According to AM05, HfSi5N8 (space group #6) has a directionally averaged hole effective mass (harmonic mean) of 1.120 m0.

According to SevenNet-0 (machine-learned potential), AuAlSe2 (space group #194) has a single-crystal elastic constant C44 of 5.71 GPa, a Poisson's ratio from the Hill-averaged bulk and shear moduli of 0.361, a polycrystalline longitudinal sound velocity of 3.535 km s⁻¹, a transverse wave speed cT in a polycrystalline solid of 1.650 km s⁻¹ and a Debye temperature from elastic wave velocities of 191.7 K.

At the LDA level, 1T-HfSe2 (space group P-3m1) (remark: doubtful: the gap is so narrow that the bands may be crossed or inverted) shows a theoretical Eg of 0.1 eV. In experiments on it, the band gap is 1.13 eV (n-type).

At the EAM (force field) level, FePt3Ni2 (space group #10) (biaxial ε∥ = -0.8%, (001) plane) shows a strain-induced change in total energy of 1.460 meV/atom and a mean in-plane stress σ∥ (positive = tensile) of -2.304 GPa.

According to PBEsol, orthorhombic Cu2GeSe3 (space group #44) has a V/N of 21 Å³/atom. Measurements on Cu2GeSe3 (Cc) find a volume of 21.48 Å³/atom (293 K, diffraction).

At the MACE-MPA-0 (machine-learned potential) level, a sheet of CuO (uniaxially strained in-plane by -1.2%, normal to a shortest lattice vector) (remark: doubtful) shows a strain-induced change in total energy of 1.340 meV/atom and a uniaxial stress (tension positive) of -0.954 N/m.

According to PBEsol, TiCu3O4 (space group P2/m) (at 1.5 GPa) has a V/N of 11 Å³/atom.

According to PBEsol, CoPtSi2 (space group #99) has a V/N of 13 Å³/atom.

According to r2SCAN+D3(BJ), W2Mo2S7Se (space group #6) (biaxial ε∥ = -1.6%, (001) plane) has a maximum distance from S to its first-shell neighbors of 2.401 Å and a strain component in the direction normal to (001) of 0.627 %.

At the PBE+D3(BJ) level, P2Se3 (space group #14) (remark: without LO-TO splitting) shows an ω_max(Γ) of 363 cm⁻¹.

At the PBEsol level, TaMoCo6 (space group P4/mmm) shows a net magnetization of 0.0 Bohr magnetons per atom.

According to r2SCAN, anti-CdI2-type Ag2O (biaxial ε∥ = +3%, (0001) plane) has a theoretical Eg of 0.0 eV. When unstrained Ag2O (Pn-3m) is measured, the band gap is 1.2 eV (approximate value).